First-principles data

Compound; Symmetry; Case; Functional; Atomic volume [Å^3/atom]; experimental value
AgCd2InSe4; Cm; -; DFT (PBEsol); 27.8; -
Al3In3P2N3Sb; Pmm2; (100) biaxial strain, ε = +1%; r2SCAN meta-GGA; 18.5; -
Sn2Ge2SeSTe2; Pm; at 3 GPa; PET-OMat-S (machine-learned potential); 25.7; -
Ta3W3Mo2; Immm; -2.4% uniaxial strain along [001]; r2SCAN meta-GGA; 16.4; -
SrBi2O6; P-31m; pressure: 7.5 GPa; DFT (PBEsol); 14.7; SrBi2O6 (P-31m) at ambient pressure: volume 15.77 Å³/atom (diffraction)
Sc4Pd3Au; Pm; -; DFT (PBEsol); 18.4; -
SrLa2SnO6; R3; (0001) biaxial strain, ε = -1%; HSE06 hybrid DFT; 15.7; -
In2Ga3NSb4; R3m; -; DFT (PBEsol); 27.4; -
Mg4SSe2Te; Ama2; -; DFT-LDA; 26.6; -
Y2Cr2C3; C2/m; (001) biaxial strain, ε = +2%; PET-OMat-S (machine-learned potential); 13.8; -
Pb3SeOI2; Cm; -; r2SCAN meta-GGA; 34.0; -
2H-CuAlO2; P63/mmc; +0.8% uniaxial strain along [11-20]; DFT (PBEsol); 10.1; unstrained CuAlO2 (P63/mmc): volume 9.99 Å³/atom (diffraction)
LiMnIrO6; P312; -; PET-OMat-S (machine-learned potential); 11.2; -
ZrSiSe4; I41/amd; -; r2SCAN meta-GGA; 25.0; -
Ba2RuFeO6; Fm-3m; under uniaxial strain of -1.5% in the [111] direction; DFT (PBEsol); 12.5; -
Al3MoC4; R-3m; -; r2SCAN meta-GGA; 9.8; -